Calculated properties

SnGe₅ (space group P6₃mc); PBEsol; average volume per atom: 24.7 A^3/atom
CaPdP (space group P63/mmc); PET-OMat-S (machine-learned potential); average volume per atom: 20.4 A^3/atom
HfO (space group P6̄2m); SevenNet-0 (machine-learned potential); average volume per atom: 12.4 A^3/atom
Pb₃ZnTe₄ (space group C2/m); PBEsol; average volume per atom: 30.4 A^3/atom
PdSe (space group P4₂/mmc), at 6 GPa; vdW-DF2; average volume per atom: 23.0 A^3/atom; vs expt.: PdSe (P42/mbc) at ambient pressure: volume 19.50 Å³/atom (153 K, diffraction)
Sr₂AuCuAs₂ (space group P6̄m2); r2SCAN; average volume per atom: 23.7 A^3/atom
2H-WS₂ (space group P6₃/mmc); GFN1-xTB (tight binding) (remark: doubtful: it relaxed to a cell whose proportions differ from the given one's by over 8%); average volume per atom: 17.1 A^3/atom; vs expt.: volume 17.68 Å³/atom (diffraction)
SnSiGe₂ (space group P3m1), +3% [11̄00] uniaxial strain; r2SCAN; average volume per atom: 25.4 A^3/atom
NbW₂Si₆ (space group C222); MS-B86bl; average volume per atom: 13.7 A^3/atom
InCu (space group P6₃/mmc); r2SCAN+rVV10; average volume per atom: 18.3 A^3/atom
HfNbIn (space group I4mm); HSE03; average volume per atom: 20.5 A^3/atom
Pt4AlGa3Ge4 (space group P-43m); PBEsol; average volume per atom: 17.5 A^3/atom